NbWSi4 [C2/m, No. 12]
functional: PBEsol
formation enthalpy: -0.5 eV/atom

GaAlN2 [Pmn21], (100) surface, 6.3 Å film
functional: PBEsol
ionisation energy: 5.9 eV

ordered PbS0.5Se0.5 [P4/mmm, No. 123], (110) slab, 6.0 Å film
functional: r2SCAN
surface formation energy: 0.1 J m⁻²

ordered In0.5Ga0.5Te [R-3m, No. 166], (11-20) slab, 8.6 Å film
functional: MACE-MPA-0 (machine-learned potential)
surface formation energy: 0.2 J m⁻²

Au5Ag, slab model of the (110) surface, about 8 Å thick ({210} on the underlying cubic axes), with Pt for the outermost Au
functional: rev-vdW-DF2
remark: doubtful
N(E) within ~0.2 eV of EF: 0.382 states/eV per atom

ordered AlP0.25Sb0.25As0.5 [I-4, No. 82], Va_As^0 defect (site 1 of 2), 32-atom cell
functional: PBEsol+D3(BJ)
remark: doubtful
total spin moment ms of the cell: 0.331 μ_B
maximum site-projected spin moment: 0.030 μ_B

1T-hafnium disulphide, ultrathin sheet, 1 layer
functional: optB88-vdW
ionisation energy: 6.7 eV

ordered K2PbPBr0.5Cl0.5 [Immm, No. 71]
functional: WC
calculated band gap: 0.0 eV

PtCuS2 [P4/mmm, No. 123]
functional: PBEsol
remark: doubtful
N(E) within ~0.4 eV of EF: 0.528 states/eV per atom

Ti2CN [P-3m1, No. 164], (11-20) slab, 9.0 Å film
functional: revPBE
remark: doubtful: it includes the strain energy of another functional's geometry
surface formation energy: 2.8 J m⁻²

ordered Hf0.5Zr0.5Si0.5Ge0.5O4 [I-4m2, No. 119]
functional: LDA
hole effective mass mh* harmonically averaged over directions: 2.622 m0
alloy formation enthalpy from the I-4m2 parent compounds HfZrSi2O8 and HfZrGe2O8: 6.511 meV atom⁻¹

In3GaSe4 [P3m1], Zn substituting for Ga, 1 in 4
functional: PBEsol+D3(BJ)+U
remark: doubtful
total spin moment ms of the cell: 0.492 μ_B
maximum site-projected spin moment: 0.030 μ_B

pyrite-type ruthenium ditelluride, (001) slab, 9.7 Å film
functional: PBE
mean nearest-neighbour distance: 2.592 Å
vertical distance between the film's topmost and bottommost nuclei: 8.039 Å
minimum interatomic distance: 2.537 Å

ordered Zr0.5Ti0.5N [R-3m, No. 166], (11-20) slab, 6.2 Å film
functional: LDA
remark: doubtful
N(E) within ~0.2 eV of EF: 0.525 states/eV per atom

α-sodium cobalt oxide, Va_O^0 defect, 28-atom cell
functional: r2SCANh
calculated largest spacing between adjacent energy levels near the Fermi level: 2.382 eV
calculated gap between the highest occupied and lowest unoccupied levels: 2.382 eV

α-MgCl2 [R-3m], sheet, 4 layers
functional: LDA
ionisation energy: 8.5 eV

tetragonal silver indium diselenide, (110) slab, 6.4 Å film
functional: r2SCAN
ionisation energy: 5.9 eV

indium monotelluride [P-6m2, No. 187], ultrathin sheet, 2 layers
functional: PBE+D3(BJ)
calculated lowest direct band-gap energy E_dir: 1.098 eV
experimental value: InTe (P63/mmc): band gap 2.1 eV (film, 1 layer, scanning tunnelling spectroscopy)

CdMnTe2 [P-3m1, No. 164], (11-20) slab, 8.3 Å film
functional: PET-OMat-S (machine-learned potential)
surface formation energy: 0.1 J m⁻²

silicon dioxide [I-4, No. 82], (110) slab, 12.3 Å film
functional: LDA
surface formation energy: 1.8 J m⁻²
experimental value: SiO2 (amorphous): mean surface energy 0.259 J/m² (296 K, heat of solution)

ordered Cd0.25Zn0.75S0.5Se0.5 [P3m1, No. 156], (11-20) slab, 4.0 Å film
functional: revPBE
ionisation energy: 5.9 eV

fcc ruthenium metal
functional: r2SCAN+rVV10
average volume per atom: 13 Å3/atom
experimental value: Ru (P63/mmc): volume 13.57 Å³/atom (diffraction)

face-centered cubic metallic lead, (001) slab, 7.4 Å film
functional: PW91
remark: doubtful
N(E) within ~0.2 eV of EF: 0.814 states/eV per atom

CsCl-type RuSi [Pm-3m], (110) surface, 12.4 Å film
functional: PBE
N(E) within ~0.2 eV of EF: 0.279 states/eV per atom